Calculated properties

Calculations on AlCN2F (Pmmm, No. 47) with HSE yield a calculated min. direct gap of 3.31 eV, a density of 2.59 g/cm^3 and an E_hull (compound itself excluded from the hull) of 121 meV/atom.
Calculations on LiGeBO4 (P63, No. 173) with HSE yield a calculated min. direct gap of 6.33 eV.
Calculations on Hg2BaI2 (P-3m1, No. 164) with HSE yield a calculated min. direct gap of 2.41 eV.
With HSE, we obtain for W2NbHSe6 (Cm, No. 8) a calculated min. direct gap of 1.32 eV.
Calculations on NaCdP (P63/mmc) with HSE yield a calculated min. direct gap of 1.10 eV.
With HSE, we obtain for Tl2SeO3 (C2/m) a calculated min. direct gap of 3.51 eV.
Calculations on bismuth selenochloride (Pnma, No. 62) with HSE yield a calculated min. direct gap of 2.19 eV.
With HSE, we obtain for CdRbSb (P63/mmc, No. 194) a calculated min. direct gap of 0.75 eV.
With HSE, we obtain for Ba2MgMoN4 (P3121) a calculated min. direct gap of 3.36 eV.
Calculations on Bi2BrF5 (Pm, No. 6) with HSE yield a calculated min. direct gap of 4.95 eV.
With HSE, we obtain for calcium metagermanate perovskite (Pnma, No. 62) a calculated min. direct gap of 3.96 eV.
With r²SCAN, we obtain for Al3Ga3Ca4O12Te (P-43n, No. 218) a calculated min. direct gap of 3.28 eV.
With HSE, we obtain for LuRhO3 (Pnma) a calculated min. direct gap of 2.81 eV and a density of 9.82 g/cm^3. Measurements on it find a band gap of 2.2 eV.
Calculations on potassium hexafluoroprotactinate(V) (R-3, No. 148) with HSE yield a calculated min. direct gap of 6.71 eV.
Calculations on Sn2(BF4)Cl3 (P31m) with HSE yield a calculated min. direct gap of 3.54 eV.
Calculations on cotunnite-type PbBr2 (Pnma) with rev-vdW-DF2 yield a calculated min. direct gap of 3.12 eV. When PbBr2 (Pnma) is measured, the band gap is 4.23 eV (from exciton spectrum).
With HSE, we obtain for ScCsTe3 (Cmcm, No. 63) a calculated min. direct gap of 1.27 eV.
With HSE, we obtain for delafossite-type copper tantalum nitride a calculated min. direct gap of 1.75 eV and a calculated E_gap with SO coupling of 1.45 eV. Experimentally, CuTaN2 (R-3m) has an optical gap of 1.5 eV (powder, diffuse reflectance).
Calculations on NaRbS (P4/nmm, No. 129) with HSE yield a calculated min. direct gap of 3.54 eV.
With HSE, we obtain for yavapaiite-type BaTiP2O8 a calculated min. direct gap of 4.55 eV.
Calculations on Na3O3N (Cmm2, No. 35) with HSE yield a calculated min. direct gap of 2.43 eV.
With HSE, we obtain for Li2B3N3Br2 (P321, No. 150) a calculated min. direct gap of 5.05 eV.
With HSE, we obtain for Al2CTe (I-42d, No. 122) a calculated min. direct gap of 1.37 eV, a density of 4.34 g/cm^3 and an E_hull (compound itself excluded from the hull) of 90 meV/atom.
With HSE, we obtain for W2LiN4H3 (P3m1, No. 156) a calculated min. direct gap of 1.79 eV.